First-principles data

compound; symmetry; case; method; result; expt.
Ti3Li; P4/mmm; -; HSE06; lowest optical phonon at the zone centre (negative if imaginary) 121.6 cm⁻¹; -
F8SiSr2; C2/m, no. 12; +3% [001] uniaxial strain; SevenNet-l3i5 (machine-learned potential); lowest optical phonon at the zone centre (negative if imaginary) 74.34 cm⁻¹; -
ordered Sr0.5Ca1.5Zn; P4mm, no. 99; -; HSE06; lowest optical phonon at the zone centre (negative if imaginary) 46.66 cm⁻¹; -
AlAu2InPd2Ti2; P-4m2, no. 115; -; PBEsol; lowest optical phonon at the zone centre (negative if imaginary) 36.59 cm⁻¹; -
In6BP4As3; R3m; -; PET-OMat-S (machine-learned potential); lowest optical phonon at the zone centre (negative if imaginary) 28.24 cm⁻¹; -
NaSbSe2; R-3m, no. 166; constrained to the NaGdSe2 lattice; r2SCAN; lowest optical phonon at the zone centre (negative if imaginary) 33.24 cm⁻¹; -
TaFe3Ni2 intermetallic; Fmm2, no. 42; -; r2SCAN; lowest optical phonon at the zone centre (negative if imaginary) 121.2 cm⁻¹; -
Ba4PoTe3; Pm-3m; +2.4% biaxial strain in the (001) plane; r2SCAN+D4; "lowest optical phonon at the zone centre (negative if imaginary) 37.97 cm⁻¹; mean electronic relative permittivity 5.383; long-wavelength refractive index (mean over directions) 2.320"; -
Cd2MgO3SZn; Pm, no. 6; -; PBEsol; lowest optical phonon at the zone centre (negative if imaginary) 60.30 cm⁻¹; -
Ni2AgSn2; P3m1; -; PBEsol; "lowest optical phonon at the zone centre (negative if imaginary) 92.79 cm⁻¹; resistivity from phonons at 300 K (in the basal plane) 8.570 μΩ cm; resistivity from phonons at 300 K (along c) 17.57 μΩ cm; electron-phonon coupling constant λ 0.196; electrons' mean free path at 300 K 13.67 nm"; -
HfSe4Te4W3; Pmm2, no. 25; -; rVV10; lowest optical phonon at the zone centre (negative if imaginary) 18.57 cm⁻¹; -
Ru2CuAl3 intermetallic; Amm2, no. 38; -; HSE06; lowest optical phonon at the zone centre (negative if imaginary) 95.28 cm⁻¹; -
La2PtAl3 intermetallic; R-3m, no. 166; -; PBEsol; lowest optical phonon at the zone centre (negative if imaginary) 82.25 cm⁻¹; -
MgLa2 intermetallic; Cmcm, no. 63; (001) plane strained biaxially by -1%; r2SCAN; lowest optical phonon at the zone centre (negative if imaginary) 20.47 cm⁻¹; -
ordered Si0.5Ge0.5; Cm, no. 8; under an applied pressure of 3 GPa; GFN1-xTB (tight binding); lowest optical phonon at the zone centre (negative if imaginary) 72.31 cm⁻¹; -
ordered Ga0.75Al0.25Sb; Amm2, no. 38; uniaxial strain ∥ [001]: +2.4%, transverse dimensions constant; LDA; lowest optical phonon at the zone centre (negative if imaginary) 41.63 cm⁻¹; -
CdPt5P (cadmium platinum phosphide); P4/mmm, no. 123; -; PET-OMat-S (machine-learned potential); lowest optical phonon at the zone centre (negative if imaginary) 48.33 cm⁻¹; -
CdO6SiY2; R-3, no. 148; -; HSE06; lowest optical phonon at the zone centre (negative if imaginary) 129.0 cm⁻¹; -
Bi2O2Se; I4/mmm, no. 139; -1% [100] uniaxial strain; r2SCAN; "lowest optical phonon at the zone centre (negative if imaginary) 17.57 cm⁻¹; mean lattice thermal conductivity at 300 K 1.744 W/(m K); lattice thermal conductivity across the c axis at 300 K 2.086 W/(m K); lattice thermal conductivity along the c axis at 300 K 1.058 W/(m K); mean lattice thermal conductivity at 300 K with a single isotope of each element 1.749 W/(m K)"; "unstrained Bi2O2Se (I4/mmm): thermal conductivity = 1 W/(m K) (polycrystal, 295 K, measured total); unstrained Bi2O2Se (I4/mmm): thermal conductivity = 1.74 W/(m K) (single crystal, in the basal plane, 300 K, frequency-domain thermoreflectance), thermal conductivity = 0.92 W/(m K) (single crystal, along c, 300 K, frequency-domain thermoreflectance)"
Nb2CuGe; P4/mmm; -; MACE-MPA-0 (machine-learned potential); lowest optical phonon at the zone centre (negative if imaginary) 89.92 cm⁻¹; -
MgCO3; P321; -1% uniaxial strain along [0001]; r2SCAN; "lowest optical phonon at the zone centre (negative if imaginary) 130.4 cm⁻¹; mean lattice thermal conductivity at 300 K 10.70 W/(m K); lattice thermal conductivity across the c axis at 300 K 11.31 W/(m K); lattice thermal conductivity along the c axis at 300 K 9.467 W/(m K); mean lattice thermal conductivity at 300 K with a single isotope of each element 10.83 W/(m K)"; "unstrained MgCO3 (R-3c): thermal conductivity = 7.32 W/(m K) (polycrystal, 99% dense, 308 K, steady state); unstrained MgCO3 (magnesite, R-3c): thermal conductivity = 5.84 W/(m K) (293 K), thermal conductivity = 5.83 W/(m K) (polycrystal, 298 K)"
ZrNi2As2 (zirconium nickel arsenide); P-3m1, no. 164; -; PET-OMat-S (machine-learned potential); lowest optical phonon at the zone centre (negative if imaginary) 95.36 cm⁻¹; -
ZrIn3 intermetallic; I4/mmm, no. 139; (001) plane strained biaxially by -1.2%; PET-MAD-S 1.6 (machine-learned potential); lowest optical phonon at the zone centre (negative if imaginary) 89.59 cm⁻¹; -
Br3OW; C2/m, no. 12; -; rVV10; lowest optical phonon at the zone centre (negative if imaginary) 33.55 cm⁻¹; -